[GGA-PBEsol] O₆SbY₃ (R3): volume = 14.5 Å³ per atom
[r²SCAN] CoCsF₄Li (P4/mmm): volume = 16.0 Å³ per atom
[PET-OMAD-S (machine-learned potential)] Sr2NbWO6 (P4/m): volume = 12.7 Å³ per atom
[GGA-PBE] Li2CdMn3O8 (R-3m), +3% biaxial strain in the (11-20) plane: volume = 12.0 Å³ per atom
[PBE+D3(BJ)] GaAlB2N4 (Pmm2): volume = 9.8 Å³ per atom
[GGA-PBEsol] Li2BaTa2O7 (I4/mmm), +0.75% uniaxial strain along [110]: volume = 12.0 Å³ per atom
[rigid-ion Morse (force field)] ecandrewsite (zinc metatitanate): volume = 10.4 Å³ per atom
[GGA-PBEsol] Al₃Co₃TaTi (Pmm2), at 4.5 GPa: volume = 12.9 Å³ per atom
[PBE+D3(BJ)] ordered Mo₀.₅W₀.₅S₂ (P6̄m2): volume = 17.3 Å³ per atom
[MACE-MPA-0+D3(BJ) (machine-learned potential)] Ge₄NiPtRu₂ (Pm), +0.8% biaxial strain in the (001) plane: volume = 14.8 Å³ per atom
[GGA-PBE] ordered Sn₀.₅Ge₀.₅N (I4̄2d), at 16 GPa: volume = 13.1 Å³ per atom
[r²SCAN] scandium orthoaluminate (R3c): volume = 9.8 Å³ per atom [experimental value: ScAlO3 (Pnma): volume 9.30 Å³/atom (293 K, diffraction)]